Q: What does DD-r²SCANH with spin-orbit coupling give for Bi2GeO5 [Cmc2_1, no. 36]?
A: The calculated band gap is 4.2 eV.
Measurements on Bi2GeO5 (orthorhombic, Cmc21) find an optical gap of 3.35 eV (powder, nanostructure, from absorption edge near 370 nm, nanosheet microflowers, UV-vis diffuse reflectance).

Task: estimate the DD-RSH-CAM with spin-orbit coupling result for cubic BaSnO3 [Pm-3m].
Answer: calculated band gap 3.8 eV
In the lab, it shows a band gap of 2.99 eV (cubic perovskite, single crystal, 298 K, indirect, melt-grown, undoped, optical absorption).

Q: What does r²SCAN+U give for In11CrMo12O48 [Cmmm]?
A: The calculated band gap is 1.5 eV.

Task: estimate the r²SCAN+D4 result for TaXe15N16H16O48F32 [Cm, no. 8].
Answer: calculated band gap 1.2 eV

Task: estimate the HSE06 result for ThNCl (thorium nitride chloride) [R-3m, no. 166].
Answer: calculated band gap 3.0 eV
When ThNCl (P4/nmm) is measured, the band gap is 3.79 eV (UV-vis diffuse reflectance).

Q: What does r²SCAN+rVV10 give for Pd3PbP16F48 [I-4m2, no. 119]?
A: The calculated band gap is 1.2 eV.

Q: What does r²SCAN give for As4Se4 (arsenic monoselenide) [P2_1/c, no. 14]?
A: The calculated band gap is 1.6 eV.
In the lab, As4Se4 (amorphous) shows an optical gap of 1.55 eV (298 K, glass; edge at 15% transmission, 0.178 cm thick (absorption about 8 cm-1), optical transmission).

Task: estimate the HSE06 result for Sc2GeTe4 [C2/m].
Answer: calculated band gap 1.4 eV

Q: What does HSE06 give for CuZn3InS5 [C2221]?
A: The calculated band gap is 2.1 eV.

Task: estimate the DD-RSH-CAM with spin-orbit coupling result for YS2 (yttrium disulfide) [C2/m, no. 12].
Answer: calculated band gap 3.2 eV

Task: estimate the G0W0 with spin-orbit coupling result for CaZn2P2 [P-3m1].
Answer: calculated band gap 1.8 eV

Q: What does HSE06+D3 give for ZrSe2 [P-3m1]?
A: The calculated band gap is 0.5 eV.
Measurements on it find a band gap of 1.2 eV (1T).

Task: estimate the HSE06 result for CaLaCr2O6 [Pmn21].
Answer: calculated band gap 1.3 eV

Q: What does G0W0 with spin-orbit coupling give for ScBiCa2O6 [P2_1/c, no. 14]?
A: The calculated band gap is 4.3 eV.

Task: estimate the r²SCAN result for La3Ga5O12 [Ia-3d].
Answer: calculated band gap 3.7 eV

Q: What does GW (G0W0 from r²SCAN) give for TaMg2N3 [Cmc2_1, no. 36] (start: r²SCAN)?
A: The calculated band gap is 4.7 eV.

Q: What does HSE06 give for garnet-type Zn3Ca3Te2O12?
A: The calculated band gap is 4.3 eV.

Q: What does r²SCAN give for Mg6GeO8 [Fm-3m, no. 225]?
A: The calculated band gap is 5.2 eV.

Task: estimate the r²SCANh result for SnPbBe2P4 [I-4, no. 82].
Answer: calculated band gap 0.9 eV

Q: What does HSE06 give for Bi3RuO7 [C2221]?
A: The calculated band gap is 1.0 eV.

Q: What does HSE06 give for LaSbTe [P4/nmm, no. 129]?
A: The calculated band gap is 0.0 eV.

Q: What does HSE06 give for Zn(H2PO2)2 (zinc phosphinate) [Pmma, no. 51]?
A: The calculated band gap is 5.8 eV.

Task: estimate the HSE06 result for Cd3ClF5 [P2/m].
Answer: calculated band gap 4.2 eV

Q: What does r²SCAN+U give for orthoferrite samarium ferrite [Pnma, no. 62] (remark: 4f levels left out)?
A: The calculated band gap is 2.7 eV.
In the lab, it shows an optical gap of 2.06 eV.

Q: What does HSE06 give for Ba3Sb2O8 [R-3m, no. 166]?
A: The calculated band gap is 4.6 eV.

Q: What does r²SCAN give for CrSi31O64 [C2, no. 5]?
A: The calculated band gap is 2.2 eV.

Q: What does r²SCAN+rVV10 give for RhBi7Sb24Se48 [Cm, no. 8]?
A: The calculated band gap is 0.7 eV.

Q: What does an optimally tuned hybrid with spin-orbit coupling give for In2Zn5Ba3O11 [F-43m, no. 216]?
A: The calculated band gap is 4.0 eV.

Task: estimate the HSE06 result for NaTlS2O8 [C2/m, no. 12].
Answer: calculated band gap 3.8 eV

Q: What does HSE06 give for PbZrO3 (lead(II) zirconate) [Imm2, no. 44] (non-spin-polarized)?
A: The calculated band gap is 3.9 eV.

Q: What does HSE06 give for SrBi2Ta2O9 (strontium bismuth tantalum oxide) [I4/mmm, no. 139]?
A: The calculated band gap is 3.5 eV.
As measured, SrBi2Ta2O9 (Cmc21) has a band gap of 3.94 eV (photoconductivity).

Q: What does revTPSS give for GaNiLa2 [P2_1/m, no. 11]?
A: The calculated band gap is 0.0 eV.